Computed values

[HSE06] C6Hf5Ta, thin (010)-oriented layer, slab thickness ca. 15 Å, Miller indices {110} in the underlying cubic lattice, Ge substitution at the outermost C positions: density of states N(E) averaged over approximately E_F ± 0.2 eV = 0.243 states/eV per atom
[r2SCAN] CsTeSe3 (space group P21/c), (001) surface, 19.6 Å film: valence band maximum below the vacuum level = 3.98 eV
[N12] CdSe(001) surface (space group P4_2/mnm), 6.5 Å thick film: electron affinity χ = 3.86 eV; vs experimental value: CdSe (P63mc): electron affinity 4.87 eV (photoemission ionisation energy minus band gap)
[PET-OMat-S (machine-learned potential)] Mg5Zn (space group P-6m2), (11-20) surface, 7.8 Å film: γ_surf = 0.62 J/m^2
[M11] Cd2HgS3 (space group Cm): computed largest energy gap near the Fermi level = 6.362 eV, computed electronic gap between occupied and empty levels = 6.362 eV
[HSE06] Ba2LuO6Ta (space group Fm-3m), W_Ta, sublattice concentration 1/4 (remark: doubtful: it includes the strain energy of another functional's geometry): substitutional energy = 3.91 eV
[HSE06] C2Mn5Pt (space group Immm): computed bandgap energy = 0.00 eV
[SevenNet-l3i5 (machine-learned potential)] AlCuF6(11-20) surface (space group R-3), 7.3 Å thick film: γ_surf = 0.44 J/m^2
[r2SCAN] Fe2NiSn3 (space group Cmmm): total magnetic moment per atom = 0.78 μB per atom
[LDA] AsCaNNi (space group P4/nmm) (remark: doubtful: it includes the strain energy of another functional's geometry): ΔH_f = -0.90 eV/atom
[HSE06] CdHg4Te5 (space group Imm2), (100) surface, 9.2 Å film (remark: doubtful: the cells may differ in a second way, such as a distortion that only some of them made, so their differences needn't come from the stated change): computed lowest direct bandgap = 1.430 eV; vs experimental value: bulk Hg0.8Cd0.2Te (alloy, F-43m): band gap 0.16 eV (298 K, optical absorption)
[vdW-DF3-opt2] CaAuZn3 (space group Cmcm), (110) surface, 15.3 Å film (remark: doubtful: it includes the strain energy of another functional's geometry): γ_surf = 0.88 J/m^2